We ran DFT (r2SCAN) on demicheleite-(Cl) (BiSCl) in Pnma and found that its density-of-states mass of the electrons is 1.14 mₑ, its electron mass in the lightest direction in r2SCAN is 0.32 mₑ, its electron mass in the heaviest direction is 1.80 mₑ, its electrons' distance to the next band at their edge is 0.47 eV, its density-of-states mass of the holes is 1.56 mₑ and its hole mass in the lightest direction is 0.53 mₑ.
We ran DFT (r2SCAN) on SrCaP2O7 in No. 5 and found that its net magnetic moment is 0.00 μB/atom.
We ran DFT (r2SCAN) on SrIrPb3 in No. 221 and found that its formation energy is 0.04 eV/atom.
We ran r²SCAN+rVV10 on TlInS2 in No. 194 and found that its formation energy is -0.71 eV/atom.
We ran hybrid DFT (HSE06) on K2NiS2 in No. 71 and found that its calculated least direct gap is 3.08 eV.
When Ba6Pd2Si in No. 189 is calculated with DFT (PBEsol), the density is 5.66 g/cm³ and the states at Fermi level is 0.99 per eV per atom.
When K2SrZrF8 in No. 139 is calculated with DFT (r2SCAN), the electronic permittivity by r2SCAN is 2.18.
When Cs3AgTe2 in No. 63 is calculated with hybrid DFT (HSE06), the calculated band gap is 1.85 eV.
We ran DFT (PBE) on LuMgZn3 in I-4m2 and found that its calculated band gap is 0.00 eV.
We ran rev-vdW-DF2 on TlPm2I2 in No. 166 and found that its volume is 35.2 Å³/atom.
We ran r²SCAN+rVV10 on Na3Cu4Se4 in No. 10 and found that its density is 5.00 g/cm³, its energy above competing phases is -28 meV/atom, its cohesive energy is 3.47 eV/atom and its states at Fermi level is 0.26 per eV per atom.
We ran r²SCAN+D4 on LiBiS2 in P-3m1 and found that its calculated least direct gap is 1.68 eV.
We ran DFT (PBEsol) on PuCo6Ni6B6 in No. 166 and found that its mean linear thermal expansion at 300 K in the full quasi-harmonic approximation by PBEsol is 7.9 10⁻⁶/K and its share of the positive part of the expansion at 300 K that modes with a negative Grüneisen parameter cancel, by PBEsol is 0.0 %.
When CaSnTe2 in No. 6 is calculated with r²SCAN+rVV10, the volume is 32.1 Å³/atom.
When LiPt2 in No. 227 is calculated with time-dependent LDA, the main peak of electron energy loss by TDDFT is 24.9 eV.
We ran DFT (r2SCAN) on LiSrBr3 in No. 194 and found that its formation energy is -2.08 eV/atom.
We ran r²SCAN+rVV10 on CaLu2Te2Br4 in No. 12 and found that its net magnetic moment is 0.00 μB/atom.
When Ba3SnO (Pm-3m) is measured, the volume is 32.34 Å³/atom (diffraction). When Ba3SnO in No. 74 is calculated with hybrid DFT (HSE06), the volume is 32.6 Å³/atom.
When CuCd2GaTe4 in No. 121 is calculated with hybrid DFT (HSE06), the formation energy is -0.49 eV/atom.
We ran DFT (r2SCAN) on CaPt2O4 in P42/mmc and found that its volume is 13.2 Å³/atom.
When ZrBr2 in P-3m1 is calculated with DFT (PBE), the net magnetic moment is 0.00 μB/atom.
We ran r²SCAN, of the electrons alone, at long wavelengths on Ba(N3)2 in No. 12 and found that its refractive index is 1.650 and its birefringence is 0.490.
When Co2H in No. 224 is calculated with DFT (r2SCAN), the volume is 8.2 Å³/atom.
We ran DFT (r2SCAN) on Ti2Co3Si in R-3m and found that its density is 6.89 g/cm³, its energy above competing phases is 108 meV/atom, its cohesive energy is 5.19 eV/atom and its states at Fermi level is 0.70 per eV per atom.
We ran r²SCAN+rVV10, from the Fermi surface on YRh2Si in No. 166 and found that its mean plasma frequency is 3.69 eV.
We ran r²SCAN+rVV10 on K2AuBi in No. 63 and found that its lowest optical vibration at Γ is 24 cm⁻¹ and its highest vibration at Γ, with the longitudinal shift is 160 cm⁻¹.
When Tl3BiBr6 in P42/m is calculated with hybrid DFT (HSE06), the calculated band gap is 3.16 eV.
When Ni4Pt2GaTe2 in No. 107 is calculated with PBEsol, harmonic, the lowest optical phonon at Γ (negative if imaginary) by PBEsol is 64 cm⁻¹, the highest phonon at Γ without the LO shift by PBEsol is 252 cm⁻¹, the lowest phonon among the waves that double the cell (negative if imaginary) by PBEsol is -36 cm⁻¹, the most imaginary phonon (negative, or 0 if there is none) by PBEsol is -36 cm⁻¹ and the top of the phonon spectrum by PBEsol is 261 cm⁻¹.
We ran DFT (r2SCAN) on TlPt2S3 in P-3m1 and found that its net magnetic moment is 0.00 μB/atom.
We ran a fit to the RPA's screening (on r²SCAN's bands) on Na2CdSnO4 in No. 10 and found that its inverse range of the screening is 1.38 Å⁻¹.
When ScTaS4 in P2 is calculated with r²SCAN+rVV10, harmonic, the lowest optical phonon at Γ (negative if imaginary) by r2SCAN is 90 cm⁻¹, the highest phonon at Γ without the LO shift by r2SCAN is 378 cm⁻¹, the lowest phonon among the waves that double the cell (negative if imaginary) by r2SCAN is -22 cm⁻¹, the most imaginary phonon (negative, or 0 if there is none) by r2SCAN is -22 cm⁻¹ and the top of the phonon spectrum by r2SCAN is 398 cm⁻¹.
When Li2BeSi in No. 194 is calculated with DFT (r2SCAN), the phonon-limited resistivity at 300 K is 26.2 μΩ cm.